DFT results

We ran WC on FeCo7 (space group Fm-3m) and found that its density of electronic states g(E) within roughly 0.2 eV on either side of the Fermi level is 1.058 states/eV per atom, its degree of spin polarisation around E_F is -66.62 %, its largest single-site spin moment (m_max) is 2.489 Bohr magnetons, its MCA energy (positive for easy-axis anisotropy) is 0.000 meV atom⁻¹, its magnetocrystalline anisotropy constant K (K > 0 for an easy axis) is 0.000 MJ/m³ and its m_L (most magnetic element) is 0.064 Bohr magnetons.
We ran PBEsol on Fe4MnPdPt4Ni2 (space group P4mm) and found that its density is 13.67 g/cm3, its average nearest-neighbor distance is 2.572 Å, its cell length a is 2.677 Å, its lattice parameter c is 21.73 Å and its average Pd-site bond length (12 nearest neighbors) is 2.701 Å.
We ran RPA@r²SCAN on Ti7Bi (space group I4/mmm) and found that its ΔH_f is -0.07 eV/atom.
In experiments on Y2O3 (B-type, C2/m) at ambient pressure, the refractive index is 1.97 (at 589 nm, only one index listed). We ran DD-RSH-CAM on monoclinic yttria (space group C2/m) (at a pressure of 20 GPa) and found that its strong-absorption onset (α = 10 μm⁻¹) is 7.933 eV, its R at 589 nm is 9.747 %, its refractive index at 589 nm is 1.908, its extinction coefficient at 589 nm is 0.000, its refractive index at 193 nm is 2.147 and its extinction coefficient at 193 nm is 0.000.
When ZrMo2SnSe8 (space group P2/m) (at 4 GPa) is calculated with LDA, the density of electronic states g(E) within roughly 0.4 eV on either side of the Fermi level is 0.433 states/eV per atom.
We ran HISS on La3Si2C2 (space group I4/mmm) and found that its mean atomic volume is 21.5 A^3/atom.
When Mg2ZrMnN4 (space group P2/m) (cell parameters taken from Mg2ZrTiN4) is calculated with AM05, the total magnetic moment per atom is 0.37 Bohr magnetons per atom.
We ran HSE12 on A15-type V3Ge and found that its density of electronic states g(E) within roughly 0.2 eV on either side of the Fermi level is 0.678 states/eV per atom.
We ran vdW-DF on NiRu7 (space group Fm-3m) and found that its density of electronic states g(E) within roughly 0.2 eV on either side of the Fermi level is 0.959 states/eV per atom.
When Hf2SnSe6 (space group C2/m) is calculated with r²SCAN+rVV10, the density is 6.668 g/cm3, the average nearest-neighbor distance is 2.658 Å, the cell length a is 16.86 Å, the unit cell dimension b is 3.772 Å, the lattice parameter c is 7.682 Å and the conventional unit-cell parameter β is 104.6 °.
We ran r²SCAN+rVV10 on CdI2-type vanadium ditelluride (-3% (0001) biaxial strain) and found that its theoretical E_gap is 0.00 eV.
We ran TM on NbZrTi2O8 (space group P422) (remark: doubtful: it includes the strain energy of another functional's geometry) and found that its ΔH_f is -3.06 eV/atom.
We ran r2SCAN on W3MoO12 (space group I4mm) (+2% (110) biaxial strain) (remark: doubtful) and found that its CBM effective mass is 0.27 m0.
We ran HISS on Y2OS2 (space group P4/nmm) and found that its CBM effective mass is 0.38 m0.
We ran PET-OMat-S (machine-learned potential) on PtCo2Ni2Al5 (space group R3m) and found that its shear modulus (VRH average) is 45.23 GPa, its VRH Young's modulus is 124.3 GPa, its C11 is 276.3 GPa, its C12 is 122.0 GPa, its C13 is 94.72 GPa and its C33 is 301.5 GPa.
When HfWO4 (space group I41md) is calculated with SevenNet-0 (machine-learned potential) (remark: without LO-TO splitting), the highest optical phonon frequency at Γ is 615 cm^-1.
We ran PBEsol+DMFT on BaTi2InO6 (space group Cm) (cell parameters taken from BaTi2AlO6) and found that its largest lasting magnetic moment of any d shell in the paramagnetic regime is 0.972 Bohr magnetons and its maximum equal-time d-shell moment is 1.387 Bohr magnetons.
When LaSiBi2 (space group P4/mmm) is calculated with PET-OMat-S (machine-learned potential) (remark: without LO-TO splitting), the highest optical phonon frequency at Γ is 148 cm^-1.
When AlCoNi2C (space group P4/mmm) is calculated with PBEsol, the bulk modulus B_0 is 231 GPa.
We ran HSE06 on LiCa2AgCl6 (space group R3) (-1% (0001) biaxial strain) and found that its mean atomic volume is 24.8 A^3/atom.
We ran PBEsol on LaCe2Fe3Ge9 (space group Fmm2) (+0.5% (001) biaxial strain) and found that its mean atomic volume is 17.9 A^3/atom.
We ran r2SCAN on Nb8AlCr3Mo4 (space group Pm-3m) and found that its density of electronic states g(E) within roughly 0.4 eV on either side of the Fermi level is 0.893 states/eV per atom.
We ran HSE06 on Ba2ZnBi2 (space group Cmc21) and found that its density is 6.533 g/cm3, its average nearest-neighbor distance is 3.145 Å, its cell length a is 4.907 Å, its unit cell dimension b is 18.34 Å, its lattice parameter c is 8.563 Å and its average Zn-site bond length (4 nearest neighbors) is 2.966 Å.
We ran PBEsol on Sr4Au3Sn (space group Pmm2) and found that its density of electronic states g(E) within roughly 0.2 eV on either side of the Fermi level is 0.666 states/eV per atom.
We ran r2SCAN on MgCd3Se3Te (space group Pmm2) (-1% (001) biaxial strain) (remark: doubtful: the average over energy may be far from the value at the Fermi level itself, and can even change the other way) and found that its density of electronic states g(E) within roughly 0.2 eV on either side of the Fermi level is 0.091 states/eV per atom.
In experiments on unstrained MoPt2 (Immm), the volume is 15.06 Å³/atom (diffraction). We ran PBEsol on MoPt2 (space group Immm) (-1% (010) biaxial strain) and found that its mean atomic volume is 14.7 A^3/atom.
We ran PBEsol on Sr4Zr3SnO12 (space group P4/mmm) (at a pressure of 2 GPa) and found that its mean atomic volume is 13.8 A^3/atom.
When CoAg7 (space group Fm-3m) (cell parameters taken from CoPd7) is calculated with PBEsol, the bulk modulus B_0 is 228 GPa.
We ran PBEsol on Ag2PuCl6 (space group C2/m) and found that its lowest q = 0 optical phonon frequency ν_opt (minus sign if imaginary) is 34.49 cm^-1.
When Ga3N2P (space group R3) is calculated with HSE06+D3(BJ), the theoretical smallest direct gap is 1.131 eV.
We ran PBEsol+SOC on Nb2WVO8 (space group Cmmm) (remark: not the ground state) and found that its density of electronic states g(E) within roughly 0.4 eV on either side of the Fermi level is 0.547 states/eV per atom, its largest single-site spin moment (m_max) is 1.763 Bohr magnetons and its largest magnitude of the atomic orbital moment μ_L is 0.036 Bohr magnetons.
We ran PBEsol on MnRh2In (space group P4/mmm) (-2% biaxial strain in the (001) plane) and found that its total magnetic moment per atom is 1.07 Bohr magnetons per atom.